Computed values

We ran PBE on CsAuO2 [Cmcm] and found that its E_form is -0.82 eV atom⁻¹. We ran r²SCAN on RbGaMo2O8 [P-3] and found that its density is 3.95 g/cc, its E_compound − E_competing phases is -11 meV atom⁻¹ and its E_coh is 5.30 eV atom⁻¹. When CuTa3Se6 [P-62m] is calculated with r²SCAN, the density is 7.46 g/cc, the E_compound − E_competing phases is 78 meV atom⁻¹, the E_coh is 5.06 eV atom⁻¹ and the total DOS at the Fermi energy is 0.45 per eV per atom. We ran r2SCAN+rVV10 on TlSbF4 [Cmc21] and found that its density is 5.63 g/cc, its E_compound − E_competing phases is 62 meV atom⁻¹ and its E_coh is 3.75 eV atom⁻¹. When LiCrV3O5 [P21/m] is calculated with r2SCAN+U, the E_form is -2.21 eV atom⁻¹. We ran PBE on LiCrSe2 [I41/amd] and found that its E_form is -0.72 eV atom⁻¹. We ran r²SCAN on Y2NiAl [Amm2] and found that its density is 4.80 g/cc, its E_coh is 4.48 eV atom⁻¹ and its total DOS at the Fermi energy is 0.91 per eV per atom. We ran PBE on Mg2Ta2Ru3Pt [Pn-3m] and found that its E_form is -0.45 eV atom⁻¹. We ran HSE06 on Cs4PbSnBi4 [I222] and found that its net magnetic moment μ is 0.00 Bohr magnetons per atom. When LiLuGe2O6 [P-31c] is calculated with HSE06, the calculated band gap is 6.12 eV. We ran r²SCAN on Cs3CuO4 [I-42m] and found that its largest atom-resolved magnetic moment is 1.10 Bohr magnetons, its spontaneous magnetization is 0.24 T, its Fermi-level spin polarization magnitude is 100 % and its energetic preference for ferromagnetism over the lowest-lying alternative ordering is 9 meV per magnetic atom. When Ba5Ta4S15 [C2/c] is calculated with HSEsol, the volume is 23.7 Å3/atom. When W2TcIr [Pmm2] is calculated with r²SCAN, the density is 18.18 g/cc, the E_compound − E_competing phases is 196 meV atom⁻¹, the E_coh is 7.33 eV atom⁻¹ and the total DOS at the Fermi energy is 0.82 per eV per atom. When silver aluminum ditelluride [Pna21] is calculated with r²SCAN, the density is 5.26 g/cc, the E_compound − E_competing phases is -33 meV atom⁻¹ and the E_coh is 3.19 eV atom⁻¹. When BaHg2F6 [I4/mmm] is calculated with r²SCAN, the E_form is -2.43 eV atom⁻¹. We ran HSEsol on Cs2AgGaBr6 [I-42m] and found that its E_form is -1.27 eV atom⁻¹. When Rb2LiMoCl6 [R3] is calculated with r2SCAN+U+rVV10, the E_form is -1.87 eV atom⁻¹. We ran r²SCAN on MnNb4N5 [Cm] and found that its calculated band gap is 0.00 eV. Experiment gives FePO4 (Pnma) an ordered moment of 4.15 μB (for Fe, at 2 K, by neutron diffraction, on a powder). We ran r²SCAN on FePO4 [I-4] and found that its largest atom-resolved magnetic moment is 3.76 Bohr magnetons, its spontaneous magnetization is 0.00 T and its energetic preference for ferromagnetism over the lowest-lying alternative ordering is -23 meV per magnetic atom. When NpPuO4 [P4/mmm] is calculated with r²SCAN, the volume is 13.2 Å3/atom. We ran HSE06 on KMn2VS4 [P2] and found that its calculated E_g (direct) is 2.24 eV. When NaCaBi [Pnma] is calculated with r2SCAN+rVV10, the E_form is -0.85 eV atom⁻¹. We ran HSE06 on Sr2C6(CO3)Cl2 [Amm2] and found that its calculated E_g (direct) is 0.11 eV. When Fe3As2P4 [Pnnm] is calculated with HSE06, the calculated band gap is 1.49 eV.